compound  symmetry  case  observed  method  remark  result
Cd4ZnTe5  Cm  As-on-Te substitution (site 5 of 5), site fraction 1/15  -  MACE-MPA-0 (machine-learned potential)  -  substitution energy 0.81 eV
WPb2  P6_222  -  -  optB86b-vdW  -  density of states within about 0.2 eV of the Fermi level 0.680 states/eV per atom
indium(II) telluride  Fm-3m  -  volume 29.22 Å³/atom (diffraction)  revPBE  -  volume 32.0 Å³ per atom
CuPt-ordered InAlP2  R3m  neutral P-on-Al antisite, 28-atom cell, from the pure elements  -  MACE-MPA-0+D3(BJ) (machine-learned potential)  -  defect formation energy 2.54 eV
zirconium disilicide  Cmcm  neutral Zr vacancy, supercell of 30 atoms, under silicon-rich conditions  -  DFT (PBE)  doubtful: it includes the strain energy of another functional's geometry  defect formation energy 1.71 eV
Si5GeN8  R-3m  -  -  PBEsol+D3  -  theoretical band gap 2.28 eV
Ga2Al3As3Sb2  R3m  -  -  DFT (PBEsol)  without LO-TO splitting  top optical phonon 361 cm⁻¹
η-AuSn4(110) surface  Ccce  8.6-Å-thick slab  -  DFT (PBEsol)  -  theoretical band gap 0.00 eV